In experiments on unstrained CsCl (Pm-3m), the band gap is 8.3 eV. When B2 CsCl (+1.5% biaxial strain in (001), no Poisson relaxation) is calculated with GW (G0W0@PBE), the calculated direct gap E_g,dir is 7.325 eV. We ran HSE on a freestanding sheet of AlN (both in-plane lattice constants changed by -0.8%) and found that its calculated direct gap E_g,dir is 4.871 eV. We ran HSE on Al2GaP3 (No. 44) and found that its calculated direct gap E_g,dir is 2.686 eV. We ran HSE06@PBE on Al4B3P7 (Cm) (+1% biaxial strain in the (001) plane, other dimensions held) and found that its calculated direct gap E_g,dir is 1.758 eV. Experiment gives TiSrO3 (Pm-3m) a smallest direct gap of 3.77 eV (cubic perovskite, single crystal, 300 K, spectroscopic ellipsometry). We ran HSE on cubic TiSrO3 and found that its calculated direct gap E_g,dir is 3.512 eV. Experimentally, MgSe (zinc blende, F-43m) has a band gap of 4.05 eV (300 K). We ran GGA-PBE on MgSe (No. 186) and found that its calculated direct gap E_g,dir is 2.538 eV. When AlIn2P3 (No. 156) (+0.8% uniaxial strain parallel to [0001]) is calculated with HSE, the calculated direct gap E_g,dir is 1.840 eV. We ran GW (G0W0@PBE) on ordered AlP0.5As0.25Sb0.25 (No. 25) (+1.5% uniaxial strain parallel to [100]) and found that its calculated direct gap E_g,dir is 1.467 eV. When SiSSe (No. 156) (lattice fixed to that of GeSSe) is calculated with optB88-vdW, the calculated direct gap E_g,dir is 1.227 eV. When VNbLi2O6 (No. 146) (lattice fixed to that of Li2NbBiO6) is calculated with PW91, the calculated direct gap E_g,dir is 2.833 eV. We ran r²SCAN on ZrCoBi (F-43m) and found that its calculated direct gap E_g,dir is 1.870 eV. When ordered MgSe0.75Te0.25 (No. 156) is calculated with HSE, the calculated direct gap E_g,dir is 2.583 eV.